At the revPBE+D3 level, Nd2Ti2O7 in P21 shows a formation energy of -3.24 eV atom⁻¹. At the DFT (PBEsol) level, uranium trisilicide in Pm-3m, cubic shows a volume per atom of 15.8 Å^3/atom. As measured, it has a volume of 16.36 Å³/atom (diffraction). At the revPBE level, Cs2O12TeW3 in P63, hexagonal shows a volume per atom of 18.1 Å^3/atom. When it is measured, the volume is 16.03 Å³/atom (296 K, diffraction). According to DFT (PBE), HfB2O5 in P21/c has a shear modulus (isotropic average) of 133 GPa, an isotropic Young's modulus of 332 GPa, an isotropic Poisson's ratio of 0.246, an elastic constant C11 of 382 GPa, an elastic constant C12 of 132 GPa and an elastic constant C13 of 98.4 GPa. According to HSE06 with spin-orbit coupling, AsBrHg3S4 in P63mc, hexagonal (single point on the r2SCAN geometry) has a calculated smallest direct gap of 2.57 eV. According to r2SCAN, corrected for spin-orbit coupling, tungsten oxytetrachloride in I4, tetragonal has a formation energy of -1.38 eV atom⁻¹. In the lab, it shows a formation enthalpy of -671.1 kJ/mol (tetragonal, 298 K). At the PBE0 level, uranium diarsenide in P4/nmm, tetragonal shows a formation energy of -1.11 eV atom⁻¹. In the lab, it shows a formation enthalpy of -252 kJ/mol (298 K). At the DFT (PBE) level, clathrate-I Au3Ba4Ge20 shows a formation energy of -0.33 eV atom⁻¹. At the hybrid DFT (HSE06) level, GdFeO3 in Pnma (on the r2SCAN+U structure) (remark: on the structure from r²SCAN+U) shows an ion-clamped dielectric constant of 5.10. At the r2SCAN-L level, hexagonal tungsten carbide in P-6m2, hexagonal shows an a-axis length of 2.922 Å and a cell length c of 2.847 Å. Experiment gives it a = 2.906, c = 2.838 Å (hexagonal, X-ray diffraction). At the RPBE level, eta-Ni3Ti in P63/mmc, hexagonal shows an elastic constant C33 of 336 GPa, an elastic constant C44 of 79.5 GPa and an elastic constant C66 of 96.1 GPa. According to rev-vdW-DF2, AgAsSe2 in R-3m, rhombohedral has a calculated bandgap of 0.00 eV. Experiment gives AgAsSe2 (rocksalt (B1), Fm-3m) a band gap of 0.9 eV. At the r2SCAN+D3 level, antifluorite Na2Se in Fm-3m shows a volume per atom of 25.3 Å^3/atom. When it is measured, the volume is 26.31 Å³/atom (diffraction). At the BLYP level, Br5RbSn2 in I4/mcm, tetragonal shows a formation energy of -1.08 eV atom⁻¹. At the r2SCAN+rVV10, corrected for spin-orbit coupling level, Pb3Y5 in P63/mcm, hexagonal shows a formation energy of -0.78 eV atom⁻¹. In the lab, it shows a formation enthalpy of -519 kJ/mol (give or take 0.037, by direct synthesis calorimetry). At the DFT (PBEsol) level, Ge3Sc5 in P63/mcm, hexagonal shows a formation energy of -0.90 eV atom⁻¹. At the DFT-LDA level, Li2Mo2O11Se2 in Pmn21, orthorhombic shows an a-axis length of 8.132 Å, a b-axis length of 16.302 Å and a cell length c of 18.811 Å. According to BLYP, GdRh in Pm-3m has a volume per atom of 21.8 Å^3/atom. When it is measured, the volume is 20.27 Å³/atom (diffraction). At the BLYP level, spinel mercury chromium selenide shows a spin contribution to the Cr magnetic moment of 2.90 Bohr magnetons. In the lab, HgCr2Se4 (Fd-3m) shows an ordered moment of 3 μB (for Cr, 2 K, saturation magnetization per Cr ion). According to BEEF-vdW, spinel magnesium chromite has a spin contribution to the Cr magnetic moment of 2.42 Bohr magnetons. In experiments on it, the ordered moment is 2.63 μB (for Cr, 4.2 K). At the BLYP level, alpha-CdSO4 in Pmn21 shows a volume per atom of 13.6 Å^3/atom. Experiment gives it a volume of 12.12 Å³/atom (diffraction). According to MS2, NaV2O4 in C2/c has a spin contribution to the V magnetic moment of 1.07 Bohr magnetons. According to LAK, lithium nitrate in R-3c, rhombohedral has a formation energy of -1.05 eV atom⁻¹. In the lab, LiNO3 (R-3c) shows a formation enthalpy of -115.35 kcal/mol (298 K). According to DFT (r2SCAN), romarchite (tin monoxide) has an energy required to separate the solid into free neutral atoms of 4.38 eV atom⁻¹. In the lab, SnO (P4/nmm) shows a cohesive energy of 837.1 kJ/mol (atomisation enthalpy at 298 K).